1. (112̄0) ordered Ga₀.₂₅Al₀.₇₅Sb surface (R3m), film 6.5 angstroms in thickness: PBEsol mean distance to the nearest neighbour 2.662 Å, distance between the film's outermost nuclei 4.897 Å, shortest distance between two atoms 2.640 Å
2. Ti₂CuAl₃ (Cm), Zn on the Al site (next to 4 Al, 2 Cu and 6 Ti), 16.7% Zn substitution: PBEsol density of states within about 0.4 eV of the Fermi level 0.776 states/eV per atom
3. (100) Ge₃C surface (P4̄m2), film 16.3 angstroms in thickness: PBEsol work function 4.40 eV
4. (001) rutile hafnium dioxide surface, film 11.2 angstroms in thickness: PBE (remark: doubtful: it includes the strain energy of another functional's geometry) surface energy 2.06 J/m2
5. (001) rock-salt titanium mononitride surface (Fm3̄m), film 10.6 angstroms in thickness: PBE surface energy 1.23 J/m2
6. SnSb₂S₂Te₂ (R3m), Se on the Te site (3-fold site), 1/8 substitution: optB88-vdW computed gap between filled and empty levels 0.168 eV
7. CoNiCu (I4mm), (110) surface, 3.5 Å film: PBE work function 4.79 eV
8. (112̄0) ordered PbS₀.₅Se₀.₅ surface (R3̄m), film 8.6 angstroms in thickness: LDA electron affinity 3.64 eV
9. (112̄0) ordered Mg₀.₅Zn₀.₅O surface (R3m), film 9.7 angstroms in thickness: SevenNet-l3i5 (machine-learned potential) surface energy 1.09 J/m2
10. (112̄0) ordered In₀.₅Ga₀.₅Sb surface (P3m1), film 6.7 angstroms in thickness: PBEsol electron affinity 4.46 eV
11. In2SeS (P63mc), sheet, 2 layers: PBE+D3(BJ) mean distance to the nearest neighbour 2.598 Å, height between the outermost atoms 13.53 Å, mean spacing of the layers 8.254 Å
12. (112̄0) hexagonal cadmium(II) telluride surface, film 9.2 angstroms in thickness: SCAN ionization energy 5.61 eV; vs measured: CdTe (phase not stated): ionisation energy 5.78 eV (photothreshold)
13. (101̄0) ordered Hg₀.₅Zn₀.₅Se surface (P6₃mc), film 3.6 angstroms in thickness: r2SCAN+D3(BJ) ionization energy 5.53 eV
14. boron monophosphide (R3̄m): PBE formation energy -0.33 eV/atom; vs measured: BP (F-43m): formation enthalpy -115 kJ/mol, or -0.598 eV per atom (give or take 0.024, from β-rhombohedral boron and white phosphorus, at 298 K, by fluorine combustion calorimetry)
15. (001) cadmium monoantimonide surface (Pbca), film 17.1 angstroms in thickness: HSE06 ionization energy 4.76 eV
16. (100) ordered Sn₀.₅Si₀.₅O₂ surface (I4̄), film 13.1 angstroms in thickness: r2SCAN electron affinity 5.16 eV